With PET-OMat-S (machine-learned potential), we obtain for Ni₅Al₃ (Cmmm) (-2% biaxial strain in the (001) plane) a strain energy Es of 8.489 meV atom⁻¹ and a ⟨σ∥⟩ (tension positive) of -5.899 GPa. Calculations on Mg₂Pt₂TlHgSi₂ (P3m1) (+0.8% biaxial strain in the (0001) plane) with PBE yield a DOS near EF (about ±0.4 eV) of 0.325 states/eV per atom, a strain energy Es of 0.892 meV atom⁻¹ and a ⟨σ∥⟩ (tension positive) of 1.052 GPa. With SevenNet-l3i5 (machine-learned potential), we obtain for Cu₄AlGa₃O₈ (P3̄m1) (remark: without LO-TO splitting) a top zone-centre optical mode of 751 cm^-1. With PBE, we obtain for TiWAlC (P3̄m1) a DOS near EF (about ±0.4 eV) of 0.367 states/eV per atom. Calculations on NiAl2 (P-3m1) with PBEsol yield a lattice constant a of 2.783 angstrom, a c-axis length of 6.055 angstrom, a crystallographic density Dx of 4.606 g/cm3 and an average distance from each atom to its closest neighbor of 2.457 angstrom. With r2SCAN+D3(BJ)-ATM, we obtain for rock-salt TiN (Fm-3m) (-2% uniaxial strain along [001]) a density of states at the Fermi level of 0.390 states/eV per atom, a mean Fermi velocity ⟨vF⟩ of 7.477 10⁵ m/s, a strain energy Es of 7.812 meV atom⁻¹ and a uniaxial stress (tension positive) of -13.55 GPa. Calculations on AlTaO₄ (aluminum orthotantalate) (C2/m) (-2.4% biaxial strain in the (001) plane) with PBEsol yield a volume per atom of 11 A^3/atom. As measured, unstrained AlTaO4 (C2/m) has a volume of 11.73 Å³/atom (diffraction). Calculations on Ga₃AlAs₄ (Pmm2) (+1% biaxial strain in the (100) plane) with PBEsol yield a calculated smallest valence-to-conduction band gap at the same k-point of 0.575 eV. Experimentally, Ga0.75Al0.25As (alloy, F-43m) has a band gap of 1.81 eV (film, 300 K, direct, reflectivity). With rSCAN, we obtain for SrAu₂O₄ (I4₁/a) an average electron effective mass of 2.15 mₑ. With r2SCAN+D3(BJ), we obtain for Zr₂SSe₃ (P3̄m1) (on the lattice of Mo2SSe3) a calculated electronic band gap of 0.0 eV. With PBEsol, we obtain for Co₂PdNi (R3̄m) (-2% biaxial strain in the (0001) plane) a DOS near EF (about ±0.2 eV) of 1.140 states/eV per atom, a spin polarization near EF of -62.37 %, a largest local spin magnetic moment μ_spin of 1.728 μ_B, a strain energy Es of 14.53 meV atom⁻¹ and a ⟨σ∥⟩ (tension positive) of -10.60 GPa. With optB88-vdW, we obtain for ScGaGeSiO₇ (P1) (-1% biaxial strain in the (001) plane) a calculated smallest valence-to-conduction band gap at the same k-point of 4.064 eV.